Simulation summary

- Ca6PtAg (#38), uniaxial ε_[010] = +2.25%, ε⊥ = 0: PET-OMAD-S (machine-learned potential) energy relative to the unstrained cell 2.101 meV/atom, uniaxial stress, positive in tension 0.954 GPa
- AlSiSe (#166): HSE06 theoretical band gap 1.79 eV
- Sc2ZrPdCu2Al3 (#38): PET-OMat-S (machine-learned potential) lowest optical phonon at the zone centre (negative if imaginary) 116.9 cm⁻¹
- Li3Cu (#225): r2SCAN+D3(BJ)-ATM density of states within about 0.2 eV of the Fermi level 0.346 states/eV per atom, mean Fermi velocity 7.716 10⁵ m/s, Drude plasma energy (mean over directions) 6.527 eV, resistivity times mean free path, ρλ (mean over directions) 10.02 10⁻¹⁶ Ω m²
- CaAg2Ga (#166): vdW-DF-cx (remark: doubtful: it relaxed to a cell whose proportions differ from the given one's by over 8%) energy of formation -0.26 eV per atom
- Y2Cu2Zn (#71): HSE06 density of states within about 0.2 eV of the Fermi level 0.598 states/eV per atom
- CaZn3Te4 (#6): PBEsol+U mean electron mass 0.11 electron masses
- Ta5V (#164): SevenNet-0 (machine-learned potential) (remark: without LO-TO splitting) top optical phonon 126 cm⁻¹
- LaSnSbS6 (#149): r²SCAN volume 25.5 Å³ per atom
- ScCo4Zn (#216), +3% uniaxial deformation along [111]: r²SCAN net moment 0.97 μB per atom
- Mo2RuNi (#139): PET-OMat-S (machine-learned potential) (remark: without LO-TO splitting) top optical phonon 238 cm⁻¹
- Zn5In2S8 (I-4m2): PBEsol elastic constant C33 81.16 GPa, elastic constant C44 38.45 GPa, Poisson's ratio (Hill average) 0.296, longitudinal speed of sound in a polycrystal 4.717 km/s, transverse speed of sound in a polycrystal 2.540 km/s, elastic Debye temperature 305.5 K
- NbPt2 (#71), biaxially strained by -1.6% in the (001) plane: r²SCAN lattice constant a 2.762 Å, lattice constant b 3.907 Å, lattice constant c 8.637 Å, density 17.21 g/cm³, mean distance to the nearest neighbour 2.762 Å, shortest distance from Nb to its first shell of neighbours 2.762 Å [experimental value: NbPt2 (Immm): a = 2.801, b = 3.951, c = 8.459 Å (diffraction, on the paper's own axes)]
- YFeSi2 (#12): r2SCAN+rVV10 density of states within about 0.4 eV of the Fermi level 0.641 states/eV per atom
- KLi5Bi2 (#156): PET-OMat-S+D3(BJ) (machine-learned potential) volume 24.3 Å³ per atom
- Pd2CuSn4 (#166), at 4 GPa: BEEF-vdW theoretical band gap 0.00 eV
- SeTe2 (#1), biaxially strained by -0.5% in the (001) plane: LDA (remark: doubtful: the gap is so narrow that the bands may be crossed or inverted) theoretical band gap 0.03 eV
- LaCu2BiO2S2 (#99): MS-B86bl (remark: doubtful) hole mass (harmonic mean over directions) 1.568 m_e
- 1T-NbTe2 (P-3m1), -1.5% uniaxial strain along [1-100]: LDA density of states within about 0.2 eV of the Fermi level 0.684 states/eV per atom, mean Fermi velocity 4.313 10⁵ m/s
- Fe2Rh6Al3Ga (#107): HSE06 volume 13.3 Å³ per atom
- Ca2ZnGa3Al4 (#115): r²SCAN energy of formation -0.37 eV per atom
- Cs2TeBr4I2 (#12): PBEsol (remark: doubtful: it relaxed to a cell whose proportions differ from the given one's by over 8%) lowest optical phonon at the zone centre (negative if imaginary) 14.42 cm⁻¹, mean electronic relative permittivity 4.800, long-wavelength refractive index (mean over directions) 2.191
- ZnPb2S3 (#71): r²SCAN (remark: doubtful) hole mass (harmonic mean over directions) 0.296 m_e
- Ba2Ag2SeTeF2 (#99), under biaxial strain of +3% in the (100) plane, other dimensions fixed: PBEsol lowest optical phonon at the zone centre (negative if imaginary) 33.14 cm⁻¹
- Sc3AlN4 (#166): HSE06 theoretical band gap 1.24 eV
- LiAlSn2O6 (R3): PBEsol (remark: without LO-TO splitting) top optical phonon 690 cm⁻¹
- Sc4BiSb3S4 (I4mm): PET-OMat-S (machine-learned potential) volume 23.1 Å³ per atom
- Cu3ZnGa2 (#123): MACE-MPA-0 (machine-learned potential) lowest optical phonon at the zone centre (negative if imaginary) 70.87 cm⁻¹
- YHBrI (#186), at 2 GPa: SCAN+rVV10 volume 22.9 Å³ per atom
- AcHgO6I (P312): r²SCAN (remark: without LO-TO splitting) top optical phonon 708 cm⁻¹
- zinc-blende SiGe (F-43m), +0.75% uniaxial strain along [110]: PBE0 theoretical smallest direct gap 3.284 eV
- Hf3Bi (#223): WC energy of formation -0.05 eV per atom